compound	space group	experiment	method	remark	maximum zone-center phonon frequency (no LO-TO splitting) [cm^-1]
YScSi2O7	C2	-	r2SCAN	without LO-TO splitting	1065
NaBaP3O6N3H3	C2/m	-	r2SCAN	without LO-TO splitting	3438
ε-Ti2N	-	-	r2SCAN	without LO-TO splitting	642
Ag2HfF7	C2/c	-	r2SCAN	without LO-TO splitting	539
ZnSb2F8	C2/m	-	r2SCAN+rVV10	without LO-TO splitting	548
Pb4Zr2Ta2O13	P1	-	r2SCAN	without LO-TO splitting	861
CaAgIrF6	P-31c	-	r2SCAN	has imaginary modes; without LO-TO splitting	524
AuSb(PO4)2	C2/m	-	r2SCAN	has imaginary modes; without LO-TO splitting	1282
SmCrTeO6	P-31c	-	r2SCAN+U	without LO-TO splitting	740
Sc2O(TeO3)2	C2/c	-	r2SCAN	has imaginary modes; without LO-TO splitting	773
CaY3Ti4O12	P1	-	r2SCAN+U	without LO-TO splitting	672
η-carbide Nb4Ni2C	-	-	r2SCAN	without LO-TO splitting	658
Li2P2S6	C2/m	-	r2SCAN	without LO-TO splitting	643
Al2SiO	I-42d	-	r2SCAN	without LO-TO splitting	465
V3O4F2	Pmn21	-	PBEsol+U	without LO-TO splitting	688
Cs2TlVF6	R-3m	-	r2SCAN+U	without LO-TO splitting	523
AgRhS2	R3m	-	r2SCAN	has imaginary modes; without LO-TO splitting	384
YIn(BO3)2	R-3	-	r2SCAN	without LO-TO splitting	1237
La3MnGa5O14	P321	-	r2SCAN+U	without LO-TO splitting	770
Y2BeO4	Pnma	-	r2SCAN	without LO-TO splitting	1083
EuCuSb	P63/mmc	-	r2SCAN	without LO-TO splitting	196
high-pressure rhombohedral KClO3	-	KClO3 (P21/m): highest zone-centre phonon = 982 cm⁻¹ (Raman)	r2SCAN	without LO-TO splitting	945
Sr2YCu2CoO7	Ima2	-	r2SCAN+U	without LO-TO splitting	650
Ba4Se3S	R-3m	-	r2SCAN+rVV10	without LO-TO splitting	217